Computed values

Within DFT-LDA, MgLa₂CoC (P4/mmm, no. 123) (8 GPa) is found to have a volume of 18.9 Å³ per atom.
Within HSE, SrMoS₃ (Pm3̄m, no. 221) (3 GPa) is found to have a density of states within about 0.2 eV of the Fermi level of 0.414 states/eV per atom.
wolframite-type NiMoO4 (P2/c) (-3% biaxial strain in the (001) plane, other dimensions held) was studied in GGA-PBEsol, where its largest spin moment on one atom equals 1.365 μB, its energy relative to the unstrained cell equals 24.78 meV/atom and its mean in-plane stress, positive in tension equals -13.26 GPa. As measured, unstrained NiMoO4 (C2/m) has an ordered moment of 1.62 μB (for Ni, 1.5 K, neutron powder diffraction).
BaBiS3 (Pm-3m) was studied in TM, where its formation energy equals -0.96 eV per atom.